Calculated properties

IrErGe in Pnma by DFT-PBE => mean atomic volume 18.6 Å^3/atom
FeCl2F in Cc by r2SCAN+U+rVV10 => mean atomic volume 18.3 Å^3/atom
Tl2CoF5 in P4/mmm by r2SCAN+U => mean atomic volume 18.6 Å^3/atom
Ba2BiO3I in P4/nmm by r2SCAN+rVV10 => mean atomic volume 23.7 Å^3/atom
GaLi3P2 in Ibam by DFT-PBE => mean atomic volume 16.8 Å^3/atom
ZrCuNaS3 in Pnma by DFT-r2SCAN => mean atomic volume 19.6 Å^3/atom
Ga2BaSe4 in Cccm by DFT-r2SCAN => mean atomic volume 29.4 Å^3/atom
Tl2Mn3Se4 in Ibam by DFT-r2SCAN => mean atomic volume 26.4 Å^3/atom
Ta3As2O10F in R3 by r2SCAN+rVV10 => mean atomic volume 14.5 Å^3/atom
MnPF7 in Imma by r2SCAN+U => mean atomic volume 13.9 Å^3/atom
CaB2C4 in I4/mmm by DFT-r2SCAN => mean atomic volume 7.5 Å^3/atom
VO5P in C2/m by r2SCAN+rVV10 => mean atomic volume 12.2 Å^3/atom [measured: VO5P (Pnma): volume = 11.87 Å³/atom (diffraction)]
Pd2CdAs in Cmcm by DFT-r2SCAN => mean atomic volume 17.0 Å^3/atom
RbLaSe2 in R-3m by DFT-PBE => mean atomic volume 34.7 Å^3/atom [measured: volume = 33.60 Å³/atom (153 K, diffraction)]
NiLi2P2 in P2_1/c by r2SCAN+rVV10 => mean atomic volume 13.4 Å^3/atom
Bi2Ni in C2/m by r2SCAN+rVV10 => mean atomic volume 23.5 Å^3/atom
LuCd2TaO6 in P21/c by DFT-HSE06 => mean atomic volume 12.6 Å^3/atom
B1 TiC by DFT-r2SCAN => mean atomic volume 10.1 Å^3/atom [measured: volume = 10.13 Å³/atom (diffraction)]
TiV2O5 in C2/c by DFT-r2SCAN => mean atomic volume 10.4 Å^3/atom
CoO2H in Pmn2_1, non-spin-polarized by r2SCAN+rVV10 => mean atomic volume 6.7 Å^3/atom [measured: CoO2H (P63/mmc): volume = 7.77 Å³/atom (diffraction)]
MnPtO4 in Cmmm by DFT-r2SCAN => mean atomic volume 10.0 Å^3/atom
Cu3Tl4F12 in Immm by DFT-r2SCAN => mean atomic volume 15.5 Å^3/atom
CaNaN4 in I4_1/amd by r2SCAN+rVV10 => mean atomic volume 12.5 Å^3/atom
BiLi2Na in Fm-3m by DFT-r2SCAN => mean atomic volume 21.1 Å^3/atom
CrCoLi2O4 in R-3m by PBE+U => mean atomic volume 8.6 Å^3/atom
Gd4C2NF in R3m by DFT-r2SCAN => mean atomic volume 17.5 Å^3/atom
InAg6Sm in Fm-3m by DFT-r2SCAN => mean atomic volume 19.6 Å^3/atom
BiSnCs in P6_3mc by DFT-HSE06 => mean atomic volume 44.0 Å^3/atom
CaTcO3 in Pm-3m by DFT-r2SCAN => mean atomic volume 12.0 Å^3/atom [measured: CaTcO3 (Pnma): volume = 11.53 Å³/atom (4 K, diffraction)]
WTlSe2Cl in Pca2_1 by DFT-r2SCAN => mean atomic volume 25.7 Å^3/atom
Ti4Li3O9 in Cm by DFT-r2SCAN => mean atomic volume 10.1 Å^3/atom
ReTcO5Cl in P4/nmm by r2SCAN+rVV10 => mean atomic volume 15.3 Å^3/atom